| formula | symmetry | case | functional | calculated min. direct gap [eV] | measured |
|---|---|---|---|---|---|
| rhombohedral ordered In0.5Ga0.5N | R-3m | - | HSE06@PBE | 1.683 | In0.5Ga0.5N (alloy, wurtzite, P63mc): band gap 1.75 eV (film, 295 K, optical absorption) |
| orthorhombic AlGaPSb | Pmm2 | -3.6% strain along the [010] axis, no transverse cell relaxation | hybrid DFT (HSE06) | 0.772 | - |
| tetragonal ordered In0.5Al0.5P | P-4m2 | under biaxial strain of +2.4% in the (100) plane, other dimensions fixed | B3PW91 | 2.510 | In0.5Al0.5P (alloy, F-43m): smallest direct gap 2.61 eV (film, 6e+17 carriers per cm³, p-type cladding layer in laser structure, photoreflectance) |
| zinc-blende BN | - | under biaxial strain of +2% in the (111) plane, other dimensions fixed | RPBE | 8.431 | BN (hexagonal (h-BN), P63/mmc): smallest direct gap 6.45 eV (film, doped, 300 K, photocurrent excitation spectroscopy) |
| c-BP | - | - | GW (G0W0 from PBE) | 4.289 | BP (F-43m): smallest direct gap 4.25 eV (film, photo- and electroreflectance) |
| ZnO | F-43m | - | GW (G0W0 from PBE) | 1.909 | band gap 3.27 eV (zinc blende) |
| cubic K3Sb | - | - | DFT (PBEsol) | 0.812 | band gap 1.4 eV (cubic, p-type photocathode) |
| cubic BiK3 | Fm-3m | at 1.5 GPa | GLLB-SC | 2.298 | - |